Computed values

As measured, Sr2Si (Pnma) has a volume of 33.35 Å³/atom (diffraction). At the PBEsol level, orthorhombic Sr2Si in Pnma shows an average volume per atom of 32 A^3/atom.

At the PBE level, the lead zirconium tin oxide Pb₂ZrSnO₆ in P4mm shows an average volume per atom of 15 A^3/atom.

At the PBEsol level, Ti₂Cu intermetallic in I4/mmm shows an average volume per atom of 15 A^3/atom.

According to LDA, CSi₅ in C2/m has an average volume per atom of 16 A^3/atom.

At the PBE level, the tantalum niobium tungsten phosphide TaNbWP₃ in Amm2 shows an average volume per atom of 16 A^3/atom.

As measured, V4GaS8 (F-43m) has a volume of 17.34 Å³/atom (diffraction). According to MACE-MPA-0 (machine-learned potential), lacunar spinel V₄GaS₈ in F4̄3m has an average volume per atom of 18 A^3/atom.

At the SevenNet-0 (machine-learned potential) level, Sn3SiGe4 in R3 shows an average volume per atom of 25 A^3/atom.

According to PBEsol, TiNbCu₂ intermetallic in P2/m has an average volume per atom of 14 A^3/atom.